r2SCAN+rVV10 run on 1T-HfSe2 (P-3m1) finished: calculated band gap = 0.79 eV; vs lab value: band gap = 1.1 eV
r2SCAN run on BeZnS2 (I-42d) finished: calculated band gap = 3.56 eV
HSEsol run on MgCu2GeTe4 (I-42m) finished: calculated band gap = 0.96 eV
r2SCAN+rVV10 run on Zn4O9As2 (P2_1/c) finished: calculated band gap = 2.43 eV
r2SCAN+rVV10 run on cubic antiperovskite AlLa3N finished: calculated band gap = 0.00 eV
DD-RSH-CAM with spin-orbit coupling run on wurtz-stannite GaCd2AgS4 finished: calculated band gap = 2.81 eV; vs lab value: band gap = 2.28 eV (single crystal, 297 K, optical absorption edge)
HSE06 run on ZnSrOS (P6_3mc) finished: calculated band gap = 3.82 eV
G0W0 with spin-orbit coupling run on chalcopyrite SnMgP2 finished: calculated band gap = 2.32 eV
HSE06 run on AlCdSbTe (Pmn2_1) finished: calculated band gap = 1.75 eV
r2SCAN+U run on Mo8Y7SrF48 (P-1) finished: calculated band gap = 0.00 eV
r2SCAN+D4 run on PtAg2F6 (R-3) finished: calculated band gap = 2.64 eV
vdW-DF3-opt2 run on Ge3TeS2 (P3m1) finished: calculated band gap = 0.50 eV